cubic Pd7Ti [Fm-3m] / PBEsol (remark: without LO-TO splitting) / top optical phonon 243 cm⁻¹
orthorhombic Cu2S4SiZn [Pmn21], +1.5% biaxial strain in the (001) plane / PBEsol (remark: without LO-TO splitting) / top optical phonon 495 cm⁻¹
hexagonal Al2BaO4 [P6322], +1.5% uniaxial strain along [1-100], other dimensions held / PET-MAD-S 1.6+D3(BJ) (machine-learned potential) (remark: without LO-TO splitting) / top optical phonon 966 cm⁻¹
rhombohedral Mo3N6NbTi2 [R3] / PBEsol (remark: without LO-TO splitting) / top optical phonon 624 cm⁻¹
LaMnSi2 [Cmcm] / r2SCAN (remark: without LO-TO splitting) / top optical phonon 363 cm⁻¹
monoclinic AlAs4GaIn2 [Cm] / PBEsol (remark: without LO-TO splitting) / top optical phonon 343 cm⁻¹
rhombohedral V4W [R-3m], at 12 GPa / HSE06 (remark: without LO-TO splitting) / top optical phonon 283 cm⁻¹
monoclinic Au2HgS3SiTe [Cm] / MACE-MPA-0 (machine-learned potential) (remark: without LO-TO splitting) / top optical phonon 448 cm⁻¹
rhombohedral Hg2MgSe4Zn [R3m], +2.4% uniaxial strain along [0001] / PBEsol (remark: without LO-TO splitting) / top optical phonon 283 cm⁻¹
rhombohedral CsF6Os [R-3m], +1.2% shear strain between [1-100] and [11-20] / MACE-MPA-0 (machine-learned potential) (remark: without LO-TO splitting) / top optical phonon 637 cm⁻¹
tetragonal IrRuSnTi [I-4m2] / PET-OMAD-S (machine-learned potential) (remark: without LO-TO splitting) / top optical phonon 237 cm⁻¹
orthorhombic AlCo2Ti2 [Immm] / r2SCAN (remark: without LO-TO splitting) / top optical phonon 399 cm⁻¹
MgTiIrRh [F-43m] / PBEsol (remark: without LO-TO splitting) / top optical phonon 344 cm⁻¹
Al2MgO4 spinel, +1.6% uniaxial strain along [110] / r2SCAN (remark: without LO-TO splitting) / top optical phonon 769 cm⁻¹ [expt.: unstrained Al2MgO4 (cubic spinel, Fd-3m): highest zone-centre phonon 768 cm⁻¹ (single crystal, confocal Raman)]
tetragonal SnTaTi2 [P4/mmm] / HSE06 (remark: without LO-TO splitting) / top optical phonon 257 cm⁻¹
orthorhombic PRuY2 [Amm2] / PBEsol (remark: without LO-TO splitting) / top optical phonon 323 cm⁻¹
tetragonal C2Ge7Sn [I-4m2] / PBEsol (remark: without LO-TO splitting) / top optical phonon 494 cm⁻¹
TiNbAl2 [P4/mmm] / PET-OMAD-S (machine-learned potential) (remark: without LO-TO splitting) / top optical phonon 311 cm⁻¹
CSnV2 MAX phase / PBEsol (remark: without LO-TO splitting) / top optical phonon 695 cm⁻¹
tetragonal F5K2MoO [I4mm] / PET-OMat-S (machine-learned potential) (remark: without LO-TO splitting) / top optical phonon 851 cm⁻¹
monoclinic Br3ClH3I2Y3 [Cm] / r2SCAN+D3(BJ) (remark: without LO-TO splitting) / top optical phonon 1145 cm⁻¹
MnAl [Pm-3m], +1.6% biaxial strain in the (110) plane / PBEsol (remark: without LO-TO splitting) / top optical phonon 355 cm⁻¹
monoclinic Ge4TaV [C2/m], at 10 GPa / HSE06 (remark: without LO-TO splitting) / top optical phonon 290 cm⁻¹
Ti3MoSi2 [Fmm2], +2% uniaxial strain along [010], other dimensions held / r2SCAN (remark: without LO-TO splitting) / top optical phonon 453 cm⁻¹
Pt2Cd3 [P-3m1] / PET-OMat-S (machine-learned potential) (remark: without LO-TO splitting) / top optical phonon 169 cm⁻¹
trigonal CsHNaP [P3m1], at 2 GPa / PBEsol (remark: without LO-TO splitting) / top optical phonon 2159 cm⁻¹
cubic NbTa4Ti [F-43m], on the lattice of TiNbCr4 / MACE-MPA-0 (machine-learned potential) (remark: without LO-TO splitting) / top optical phonon 386 cm⁻¹
famatinite Cu3S4Sb [I-42m], +2% uniaxial strain along [100], other dimensions held / SevenNet-l3i5 (machine-learned potential) (remark: without LO-TO splitting) / top optical phonon 294 cm⁻¹ [expt.: Cu3S4Sb (I-42m): highest zone-centre phonon 344 cm⁻¹ (film, Raman)]
orthorhombic Al3As3InP [Pmm2], at 8 GPa / r2SCAN+D3(BJ)-ATM (remark: without LO-TO splitting) / top optical phonon 461 cm⁻¹
monoclinic Ga5InSe3Te3 [Cm], +2% uniaxial strain along [010] / rVV10 (remark: without LO-TO splitting) / top optical phonon 265 cm⁻¹
trigonal I6Li2Te [P-31m] / r2SCAN+D3(BJ) (remark: without LO-TO splitting) / top optical phonon 239 cm⁻¹
antiperovskite InLa3O [Pm-3m], at 0.5 GPa / MACE-MPA-0 (machine-learned potential) (remark: without LO-TO splitting) / top optical phonon 247 cm⁻¹